Simulation summary

r2SCAN gives HoCoC in P42/mmc (at 2.5 GPa) a magnetic moment per atom of 1.6 μ_B/atom.
PBEsol predicts that D019 Ni3In (+3% (0001) biaxial strain) has a magnetic moment per atom of 0.1 μ_B/atom.
LDA (VWN) gives cubic MnIn12 in Im-3 (under an applied pressure of 3 GPa) a magnetic moment per atom of 0.2 μ_B/atom.
PBEsol predicts that MgCr3VS8 in R3m has a magnetic moment per atom of 0.7 μ_B/atom.
rMS-RPBEl predicts that full-Heusler ZrCo2Ga in Fm-3m has a magnetic moment per atom of 0.3 μ_B/atom.
TM predicts that tetragonal Pb2RuTaO6 in P4/mmm (under an applied pressure of 15 GPa) has a magnetic moment per atom of 0.1 μ_B/atom.
WC predicts that Mo2FeB2 in P4/mbm (+1.6% biaxial strain in the (110) plane) has a magnetic moment per atom of 0.4 μ_B/atom.
r2SCAN predicts that cubic ErZrCo2 in Fm-3m (+1.5% (110) biaxial strain) has a magnetic moment per atom of 1.1 μ_B/atom.
HSE06 gives trigonal Co3Pd2Pt3 in P3m1 a magnetic moment per atom of 1.0 μ_B/atom.
HSE06 gives cubic Ni8N in Fm-3m (FM spin arrangement) a magnetic moment per atom of 0.6 μ_B/atom.
r2SCAN predicts that tetragonal CoNi3 in I4/mmm has a magnetic moment per atom of 1.0 μ_B/atom. Measurements on CoNi3 (alloy, Fm-3m) find a saturation moment per atom of 0.9625 μB (magnetic induction).
TPSS gives tetragonal ZrTa2Fe3 in P4/mmm a magnetic moment per atom of 0.3 μ_B/atom.
PBEsol predicts that monoclinic Mn2Pt2Ni5 in C2/m has a magnetic moment per atom of 1.2 μ_B/atom.
r2SCAN predicts that rhombohedral Fe3N8 in R-3m (120° magnetically ordered state) has a magnetic moment per atom of 0.0 μ_B/atom.
PBEsol gives orthorhombic CrMnAs2 in Pmn21 (+1% biaxial strain parallel to (100), zero out-of-plane strain) a magnetic moment per atom of 0.8 μ_B/atom.
vdW-DF-cx gives orthorhombic CoPd4In in Cmmm (in the AuPd4In lattice) a magnetic moment per atom of 0.4 μ_B/atom.
r2SCAN predicts that monoclinic C8H32B6CrO2 in P21/c (under an applied pressure of 4.5 GPa) (remark: not the ground state; doubtful: the run may have ended in a false, metastable or unconverged electronic or spin state) has a magnetic moment per atom of 0.0 μ_B/atom.
PBEsol gives paramontroseite vanadium dioxide a magnetic moment per atom of 0.3 μ_B/atom.
r2SCAN predicts that tetragonal Co4Pt5Zn in P4/mmm has a magnetic moment per atom of 1.0 μ_B/atom.
LDA (VWN) predicts that orthorhombic Fe5Ni6Ge in Immm has a magnetic moment per atom of 1.3 μ_B/atom.
CAM-B3LYP predicts that cubic Rb2LiHoF6 in Fm-3m has a magnetic moment per atom of 0.4 μ_B/atom.
r2SCAN gives rhombohedral Mn2MoN in R3m (-2% (11-20) biaxial strain) a magnetic moment per atom of 1.0 μ_B/atom.
SCAN0 predicts that Ca3HfMn2O9 in P-3m1 has a magnetic moment per atom of 0.0 μ_B/atom.
r2SCAN predicts that CuMn3Ag2 in Pm has a magnetic moment per atom of 0.7 μ_B/atom.
PBEsol gives tetragonal Ir12Co2Ru in I4/m a magnetic moment per atom of 0.2 μ_B/atom.
r2SCAN predicts that YFeCd5 in P4/mmm (+1.6% biaxial strain in the (110) plane) (remark: not the ground state) has a magnetic moment per atom of 0.0 μ_B/atom.
HSE06 gives trigonal RbMnBiCl6 in P312 a magnetic moment per atom of 0.6 μ_B/atom.
r2SCAN gives trigonal WTiCrC3 in P3m1 a magnetic moment per atom of 0.1 μ_B/atom.
WC gives hexagonal UAgGa in P63/mmc a magnetic moment per atom of 0.9 μ_B/atom.
LDA+SOC predicts that Heusler TiCo2Al (under uniaxial strain of +3% in the [001] direction, other dimensions fixed) has a magnetic moment per atom of 0.1 μ_B/atom. In the lab, unstrained TiCo2Al (Fm-3m) shows a saturation moment per atom of 0.185 μB.
SOGGA11-X predicts that monoclinic CaCr2S4 in P2/m (up-up-down spin configuration) has a magnetic moment per atom of 0.3 μ_B/atom.
PBEsol+SOC predicts that rhombohedral LiTmS2 in R-3m has a magnetic moment per atom of 0.4 μ_B/atom.